Within v2-sregTM, ScAg2O4 (space group I4_1/a, #88) is found to have a theoretical electronic band gap of 0.00 eV.

PbSnSe2 (space group Amm2) was studied in r²SCAN+rVV10, where its conduction-band effective mass equals 0.22 mₑ.

Within HSE06, RuGaO3 (space group R-3, #148) (using the RuAlO3 cell parameters) is found to have a largest on-site spin moment of 0.878 μ_B.

ordered TaSnS3.5Se0.5 (space group P3m1, #156) was studied in HSE06+D3(BJ), where its density of states N(E) averaged over approximately E_F ± 0.4 eV equals 0.235 states/eV per atom.

Pu3Sn (space group P4mm, #99) (+1% (100) biaxial strain) was studied in MACE-MPA-0 (machine-learned potential) (remark: doubtful), where its V/N equals 26.1 Å^3/atom.

CuSn3O4 (space group P4mm, #99) was studied in vdW-DF, where its density of states N(E) averaged over approximately E_F ± 0.4 eV equals 0.225 states/eV per atom.

Within RPA@PBEsol, rock-salt ZrN (space group Fm-3m, #225) (remark: doubtful: it includes the strain energy of another functional's geometry) is found to have an enthalpy of formation of -1.83 eV/atom. Experimentally, ZrN (Fm-3m) has a formation enthalpy of -87 kcal/mol (298 K).

ordered YTa0.5Nb0.5Sn (space group P-4m2, #115) (+3% [110]/[001] shear strain) was studied in PET-MAD-S 1.6 (machine-learned potential), where its strain energy per atom equals 2.811 meV/atom and its shear stress τ equals 1.282 GPa.

Mn2Mo (space group P6_3/mmc, #194) was studied in SevenNet-0 (machine-learned potential), where its minimum optical phonon frequency ω_min at the Γ point (imaginary modes negative) equals 86.54 cm⁻¹.

NaNCO (space group R3m, #160) was studied in PET-OMat-S (machine-learned potential), where its V/N equals 14.8 Å^3/atom. In the lab, it shows a volume of 13.93 Å³/atom (diffraction).

Within rVV10, C18H10Cl2O2S2 (space group P-1, #2) (-1.5% strain applied along the [100] axis) (remark: doubtful) is found to have a conduction-band effective mass of 5.91 mₑ.

Within GW (G0W0 from r²SCAN), Sr3HfSnO7 (space group I4mm) is found to have a theoretical electronic band gap of 4.97 eV.

Within HSE06, Zr3GeO8 (space group I-42m, #121) (pressurized to 4.5 GPa) is found to have a volume change of -1.944 %.

Within LDA, La2SbTe (space group Cmme, #67) is found to have an enthalpy of formation of -1.50 eV/atom.

Mn2CoGe (space group P4/mmm, #123) (biaxially strained by +3% in the (001) plane, cell otherwise fixed) was studied in PBEsol, where its mean distance to the closest neighbouring atom equals 2.581 Å, its minimum first-shell distance around Co equals 2.581 Å and its longest center-to-vertex distance in the Co coordination polyhedron equals 2.604 Å.

Fe7Pt (space group I4/mmm) was studied in HSE06, where its net spin moment equals 2.57 μB per atom.

Ti3Ni4Ge4 (space group Immm, #71) (pressurized to 9 GPa) was studied in r2SCAN, where its V/N equals 13.1 Å^3/atom.

Within LDA, hexagonal WC (space group P-6m2) (+2.4% uniaxial strain along [1-100], other dimensions held) is found to have a density of states N(E) averaged over approximately E_F ± 0.2 eV of 0.156 states/eV per atom, an average Fermi velocity of 5.337 10⁵ m/s, a strain energy per atom of 12.91 meV/atom and a uniaxial stress (+ tensile, − compressive) of 16.85 GPa.

Within r2SCAN, ordered Cu2Sn0.5Ge0.5Te3 (space group Cm, #8) (-1% strain applied along the [010] axis) is found to have a unit cell dimension a of 7.424 Å, a lattice parameter b of 12.70 Å, a c lattice constant of 7.424 Å, a density ρ of 6.065 g/cm3, a mean distance to the closest neighbouring atom of 2.582 Å and a minimum first-shell distance around Sn of 2.760 Å.

Within EAM (force field), Ti5WCo4 (space group P4/mmm, #123) is found to have a V/N of 14.8 Å^3/atom.

POF (space group P21) (+3.6% uniaxial strain along [001]) was studied in LDA (remark: doubtful: the cell may not be fully relaxed), where its conduction-band effective mass equals 1.42 mₑ.

Within HSE06, NbMo (space group Pm-3m, #221) (remark: without LO-TO splitting) is found to have a highest phonon wavenumber at q = 0 (without LO–TO splitting) of 262 cm⁻¹.

Within PET-OMAD-S (machine-learned potential), Be3CdCu3S7 (space group R3m, #160) is found to have a minimum optical phonon frequency ω_min at the Γ point (imaginary modes negative) of 33.63 cm⁻¹.

Within r²SCAN+D3(BJ)-ATM, C7H3ClN2O2 (space group P-1, #2) is found to have a V/N of 12.3 Å^3/atom. When it is measured, the volume is 12.91 Å³/atom (294 K, diffraction).

Within HSE06, CsCdCoH6 (space group P312, #149) (pressurized to 9 GPa) is found to have a theoretical electronic band gap of 3.33 eV.

Within PET-MAD-S 1.6 (machine-learned potential), GaAl2B2As5 (space group R3m, #160) is found to have a V/N of 19.1 Å^3/atom.

Within GFN1-xTB (tight binding), Ga4AlInN6 (space group Cmmm) (+1.6% uniaxial strain along [001], other dimensions held) is found to have a minimum optical phonon frequency ω_min at the Γ point (imaginary modes negative) of -103.5 cm⁻¹.

PbCO3 (space group Pmmn, #59) (pressurized to 8 GPa) was studied in LDA, where its theoretical electronic band gap equals 3.19 eV. In experiments on PbCO3 (Pnma) at ambient pressure, the band gap is 4.4 eV.

NbRuCoTi (space group F-43m, #216) was studied in PBEsol (remark: not the ground state), where its B_0 equals 218 GPa.

Within PET-OMat-S (machine-learned potential), TaTiCo6 (space group Pmm2, #25) (-1% (001) biaxial strain) is found to have a strain energy per atom of 2.440 meV/atom and an average of the two in-plane principal stresses (tension taken as positive) of -3.429 GPa.

CaHfN2 (space group P4/nmm) was studied in HSE06, where its density ρ equals 6.557 g/cm3, its mean distance to the closest neighbouring atom equals 2.109 Å, its unit cell dimension a equals 3.916 Å, its c lattice constant equals 8.143 Å and its average distance from the Hf site to its 5 nearest neighbors equals 2.094 Å.

Cu2HgZrS2Te2 (space group C2, #5) (-2.25% [001] uniaxial strain, lateral dimensions fixed) was studied in r2SCAN, where its theoretical direct band gap equals 0.513 eV.